First-principles data

Within LDA (VWN), intermetallic AuZn3 (space group Pm-3m, cubic) (remark: doubtful) is found to have an average DOS within approximately ±0.2 eV of the Fermi level of 0.275 states/eV per atom.
3C-aluminum nitride ((001)-plane biaxial strain: +1.6%) was studied in PBE (remark: without LO-TO splitting), where its highest phonon wavenumber at q = 0 (without LO–TO splitting) equals 626 cm⁻¹. In the lab, AlN (F-43m) shows a highest zone-centre phonon of 646 cm⁻¹ (film, infrared spectroscopic ellipsometry).
Within PBEsol, SnGeSb4Te8 (space group Cm, monoclinic) ((001)-plane biaxial strain: +2.4%) is found to have a distance from tin to the furthest atom in its first coordination sphere of 3.413 Å and a lattice strain Δd/d0 of the (001) planes of -1.511 %.
Within PBE, ordered Ta0.75Nb0.25C (space group Pm-3m, cubic) ((001)-plane biaxial strain: +1.6%) (remark: doubtful) is found to have a strain energy of 10.43 meV atom⁻¹.
Within PBE, wurtzite InN (space group P63mc) (-2.25% biaxial strain in the (11-20) plane) is found to have a volume of 15.9 Å³/atom. Experimentally, unstrained InN (P63mc) has a volume of 15.39 Å³/atom (diffraction).
Within PBEsol+D3(BJ), the lead tin phosphide PbSnP2 (space group R3m, rhombohedral) is found to have a computed lowest direct bandgap of 0.635 eV.
Bi2Al4O9 (space group Pbam) (-2.25% biaxial strain in the (001) plane) was studied in HSE06@PBE, where its computed lowest direct bandgap equals 3.836 eV.
Within PBEsol, Pb2SeTe (space group R-3m) (+2% biaxial strain in the (0001) plane) (remark: without LO-TO splitting) is found to have a highest phonon wavenumber at q = 0 (without LO–TO splitting) of 119 cm⁻¹.
Within PBE, PbAgOF (space group P4/nmm, tetragonal) is found to have a volumetric mass density of 9.066 g/cc, a mean nearest-neighbour (NN) spacing of 2.516 Å, a lattice parameter a of 3.848 Å, a unit cell dimension c of 8.660 Å and an avg. NN distance at the Ag site (4 neighbors) of 2.520 Å.
Within PBE, tantalum phosphide (space group P6_3mc, hexagonal) is found to have a computed band gap Eg of 0.00 eV. Measurements on TaP (I41md) find a band gap of 0 eV (metallic, no gap).
the magnesium europium cadmium carbide Mg15Eu6Cd8C (space group Fm-3m, cubic) was studied in PBE+U, where its formation energy per atom equals -0.09 eV per atom.
intermetallic RuNiCu (space group I4mm, tetragonal) was studied in RPBE, where its average DOS within approximately ±0.2 eV of the Fermi level equals 1.284 states/eV per atom and its mean Fermi velocity ⟨vF⟩ equals 2.716 10⁵ m/s.